r²SCAN+rVV10 run on Cs2KLiBr4 (space group P21212) finished: net moment = 0.00 μB/atom
r²SCAN+D4 run on (CH5N)(C2N2S3) (space group P1) finished: net moment = 0.00 μB/atom
r²SCAN run on La2Pt3Ge (space group P63/mmc) finished: density = 12.96 g/cm³, energy above competing phases = 104 meV/atom, cohesive energy = 5.88 eV/atom, states at Fermi level = 0.43 per eV per atom
GGA-PBE run on Nb3C2 (space group R-3m), ISPIN = 1 finished: volume = 13.0 Å³/atom
evGW0 run on Ba2MgB6O12 (space group R-3m) finished: theoretical band gap = 8.85 eV; vs lab value: Ba2MgB6O12 (R-3): optical gap 6.97 eV (single crystal, UV transmission cut-off)
r²SCAN+rVV10 run on TaVC2 (space group R-3m) finished: density = 10.57 g/cm³, energy above competing phases = 60 meV/atom, cohesive energy = 7.79 eV/atom, states at Fermi level = 0.38 per eV per atom
r²SCAN run on Tl3TaSe6 (space group C2) finished: energy of formation = -0.53 eV/atom
r²SCAN run on KTlF4 (space group P21/m) finished: electronic permittivity by r2SCAN = 2.84